First-principles data

compound	symmetry	system	theory	remark	result	measured
ordered Mg0.5Zn0.5O	R-3m	+1.5% uniaxial strain along [0001]	PBE0@PBE	-	calculated energy gap 4.76 eV	Mg0.5Zn0.5O (alloy, P63mc): band gap 4.5 eV (film)
Br2HMgNa	Pmmm	at 0.5 GPa	r2SCAN	-	calculated min. direct gap 4.780 eV	-
CaMoS2Cl	I-4m2	-1.5% uniaxial strain along [100]	PET-OMAD-S (machine-learned potential)	-	mean atomic volume 23.2 A^3/atom	-
CCuNSe	R3m	on the lattice of CuCNS	B3LYP	-	calculated min. direct gap 3.663 eV	-
AsGaInP	I212121	-0.5% uniaxial strain along [010]	PBE	-	calculated energy gap 0.23 eV	-
AgCuO	Cmme	+2% uniaxial strain along [001], other dimensions held	PBEsol	-	strain energy 1.022 meV/atom; uniaxial tensile stress (negative in compression) 1.401 GPa	-
cubic perovskite CsF3Sn	-	-	HSE06	-	calculated min. direct gap 2.280 eV	-
BrCl2Cu3	I4/mmm	-	GFN1-xTB (tight binding)	-	me* 0.28 m0	-
AsIn	Pa-3	-	GFN1-xTB (tight binding)	-	mean atomic volume 24.1 A^3/atom	AsIn (F-43m): volume 27.79 Å³/atom (diffraction)
CrMoO6	P4/mbm	-	PET-OMat-S (machine-learned potential)	without LO-TO splitting	top zone-centre optical mode 874 cm^-1	-
InN8Sc5Y2	Cmmm	+1.5% shear strain between [010] and [001]	LDA	-	calculated energy gap 0.35 eV	-
Ge2Sc2Te5	P-3m1	+1% uniaxial strain along [1-100]	optB86b-vdW	doubtful	me* 0.49 m0	-
CoIrMnSi	F-43m	-	LDA (VWN)	-	calculated energy gap 0.00 eV	-
AgCo4	C2	+2.25% shear strain between [100] and [010]	PET-OMat-S (machine-learned potential)	-	strain energy 1.136 meV/atom; shearing stress 1.300 GPa	-
FeS	-	ultrathin sheet, -1.5% uniaxial strain in its plane, at right angles to a shortest lattice vector	optB88-vdW	-	electronic density of states near the Fermi level (within about 0.2 eV) 0.550 states/eV per atom; strain energy 0.633 meV/atom; uniaxial stress (tension positive) -0.493 N/m	-
demicheleite-(Br) (BiBrS)	-	-3% biaxial strain in the (100) plane	PBE+D3	-	me* 0.30 m0	-
Al3As2P	Imm2	-	PBE	without LO-TO splitting	top zone-centre optical mode 408 cm^-1	-
MoReS8W2	Pmm2	-0.75% uniaxial strain along [100]	GFN1-xTB (tight binding)	doubtful: it relaxed to a cell whose proportions differ from the given one's by over 8%	electronic density of states near the Fermi level (within about 0.4 eV) 0.222 states/eV per atom; strain energy 0.471 meV/atom; uniaxial tensile stress (negative in compression) -0.924 GPa	-
beta-quartz O2Si	-	-2.4% uniaxial strain along [1-100]	Vashishta (force field)	-	strain energy 1.651 meV/atom; uniaxial tensile stress (negative in compression) -1.608 GPa	-
CN4Zr5	R-3m	-	LDA	-	E_f -1.95 eV atom⁻¹	-
VSbO5	Amm2	-	MACE-MPA-0 (machine-learned potential)	without LO-TO splitting	top zone-centre optical mode 857 cm^-1	-
matlockite-type BaFI	-	-	optB88-vdW	without LO-TO splitting	top zone-centre optical mode 251 cm^-1	-
CdNi3O4	P1	-	PBE+U	-	mean atomic volume 11.5 A^3/atom	-
Cl4Zr	P2/c	-1.2% biaxial strain in the (001) plane	PBE+D3(BJ)	-	unit-cell edge length a 6.249 Å; lattice parameter b 7.318 Å; lattice parameter c 6.220 Å; ρ_calc 2.859 g cm⁻³; mean nearest-neighbour distance 2.395 Å; minimum distance from Zr to its nearest neighbors 2.325 Å	Cl4Zr (P2/c): a = 6.361, b = 7.407, c = 6.256 Å (X-ray diffraction, on the paper's own axes); unstrained Cl4Zr (P2/c): density 2.8 g/cm³ (specific gravity)
BrIn2P	R3m	-	PET-OMAD-S+D3(BJ) (machine-learned potential)	without LO-TO splitting	top zone-centre optical mode 341 cm^-1	-
Cu5PtSn6	C2/m	+2% biaxial strain in the (001) plane	MACE-MPA-0 (machine-learned potential)	-	mean atomic volume 20.1 A^3/atom	-
AlBiO2Te	I4mm	-	SevenNet-l3i5 (machine-learned potential)	without LO-TO splitting	top zone-centre optical mode 564 cm^-1	-
ordered W0.5Mo0.5S2	P-6m2	-1.2% biaxial strain in the (0001) plane	PBE+D3(BJ)	without LO-TO splitting	top zone-centre optical mode 472 cm^-1	-
BO4V	Cmmm	-	SevenNet-0 (machine-learned potential)	-	mean atomic volume 8.5 A^3/atom	-
NdO2STi	P4/mmm	-	PBE	-	E_f -2.54 eV atom⁻¹	-
Au4Th3	R-3	-	r2SCAN	-	E_f -0.73 eV atom⁻¹	-
LiAg3Ir2O6	C2/m	-1% uniaxial strain along [010]	PBEsol	-	total magnetic moment per atom 0.16 μB per atom	-